{"formula": "L21 Co2VAl", "xc": "r2SCAN meta-GGA", "μ_Co [μ_B]": 1.12, "μ_V [μ_B]": 0.03, "μ_Al [μ_B]": -0.03, "experimental value": "ordered moment = 0.92 μB (for Co)"}
{"formula": "As1 Co1 Na1 O4", "sg": "R-3", "xc": "r2SCAN+U", "saturation magnetic polarisation J_s [T]": 0.36}
{"formula": "Mn1 Np1 Se4", "sg": "P2/m", "xc": "r2SCAN+rVV10", "saturation magnetic polarisation J_s [T]": 0.46}
{"formula": "Dy2Rh3Si5", "sg": "C2/c", "xc": "r2SCAN meta-GGA", "volume-normalised absorption cross-section of a small spherical particle in water over 400–700 nm [μm²/μm³]": 14, "volume-normalised absorption cross-section of a small spherical particle in water over 700–1350 nm [μm²/μm³]": 6.0}
{"formula": "Pd1 Sb1 Sr2", "sg": "P21/m", "xc": "r2SCAN+rVV10", "Pd 4d orbital occupancy per atom": 9.7, "occupied Pd 4d band center relative to the Fermi level [eV]": -2.58, "Sb 5s orbital occupancy per atom": 1.7, "occupied Sb 5s band center relative to the Fermi level [eV]": -9.36, "Sb 5p orbital occupancy per atom": 4.6, "occupied Sb 5p band center relative to the Fermi level [eV]": -2.40}
{"formula": "Ge2 Ta1 Zr2", "sg": "P4/mbm", "xc": "r2SCAN meta-GGA", "average partial charge on zirconium by Bader partitioning [e]": 1.37, "average partial charge on tantalum by Bader partitioning [e]": 0.22, "average partial charge on germanium by Bader partitioning [e]": -1.48}
{"formula": "K2CrPN4", "sg": "I-4", "xc": "r2SCAN meta-GGA", "mean Bader basin volume V_Bader of K [Å^3]": 18.3, "mean Bader basin volume V_Bader of Cr [Å^3]": 8.1, "mean Bader basin volume V_Bader of P [Å^3]": 3.5, "mean Bader basin volume V_Bader of N [Å^3]": 16.4}
{"formula": "As4 Pd3 Sr2 Ti1", "sg": "P-4m2", "xc": "r2SCAN meta-GGA", "shear modulus [GPa]": 30.7, "tensile modulus [GPa]": 82.6, "Poisson's ratio": 0.35, "mass density [g/cm3]": 6.91, "bulk modulus (K) [GPa]": 89.8, "Ranganathan–Ostoja-Starzewski anisotropy index": 0.20}